Calculated properties

formula; symmetry; case; functional; remark; highest optical phonon frequency at Γ [cm⁻¹]; measured
Ag3 O3 Sb1; I-43m; -; SevenNet-l3i5 (machine-learned potential); without LO-TO splitting; 595; -
Cd4Ni2Se3Te3; Pm; -; SevenNet-l3i5 (machine-learned potential); without LO-TO splitting; 218; -
rock-salt sodium hydride; -; -; PBE+D4; without LO-TO splitting; 530; highest zone-centre phonon 500.3 cm⁻¹ (powder, zone-centre TO phonon)
OsRuAl4; C2/m; -; PET-MAD-S 1.6 (machine-learned potential); without LO-TO splitting; 458; -
iron(III) vanadate; Cmmm; -; MACE-MPA-0 (machine-learned potential); without LO-TO splitting; 683; -
CdZnO2; R3m; -; PBE+D4; without LO-TO splitting; 532; -
Al1 As2 In2 Sb1; P3m1; (0001) plane strained biaxially by -0.8%; r²SCAN; without LO-TO splitting; 351; -
InSb; F-43m; on the lattice of GaSb; GGA-PBE; without LO-TO splitting; 213; unstrained InSb (zincblende, F-43m): highest zone-centre phonon 179.6 cm⁻¹ (300 K, polarized micro-Raman)
InPS4; I-4; +3% uniaxial strain along [100]; GGA-PBE; without LO-TO splitting; 527; -
Mg5CuO6; C2/m; -; MACE-MPA-0 (machine-learned potential); without LO-TO splitting; 528; -
Ge1 O8 Si3; C2/m; (001) plane strained biaxially by -2.4%; rigid-ion Morse (force field); without LO-TO splitting; 1058; -
C1 N1 Th1; C2/m; (100) plane strained biaxially by -1%; r²SCAN; without LO-TO splitting; 1898; -